| compound | symmetry | case | observed | functional | calculated band gap [eV] |
|---|---|---|---|---|---|
| CS₂Sc₄Se | Fmmm | - | - | vdW-DF-C09 | 0.00 |
| Ba₂S₅SnSr₂ | P1 | P1 order with 56% unlike pairs | - | ωB97X | 6.76 |
| MoCuAl2 | P4/mmm | -1.2% biaxial strain in the (100) plane | - | r2SCAN meta-GGA | 0.00 |
| Pd₂PtSn | P4/mmm | - | - | HSE06 hybrid DFT | 0.00 |
| AuK₂LiTe₂ | C2/m | - | - | HSE06 hybrid DFT | 2.30 |
| 4H-zinc monosulfide | - | -3% uniaxial strain along [1-100] | unstrained ZnS (4H, P63mc): band gap = 3.85 eV | HSE06 hybrid DFT | 3.27 |
| Ru₄SiV₂Zn | P4/nmm | +3% biaxial strain in the (100) plane | - | r2SCAN meta-GGA | 0.00 |
| CGa₂Mo₂ | P6₃/mmc | -0.8% uniaxial strain along [0001] | unstrained CGa2Mo2 (P63/mmc): band gap = 0 eV (metallic, no gap) | DFT (PBEsol) | 0.00 |
| La2WO6 | Pmn21 | -1.5% biaxial strain in the (001) plane | - | HISS | 5.09 |
| LiO₆RhSi₂ | R3 | - | - | DFT (PBEsol) | 2.35 |
| L12 AgCu₃ | Pm3̄m | - | - | HSE06 hybrid DFT | 0.00 |
| 51R-SiC | R3m | - | SiC (α (wurtzite), P63mc): band gap = 3.3 eV (indirect) | r2SCAN meta-GGA | 2.37 |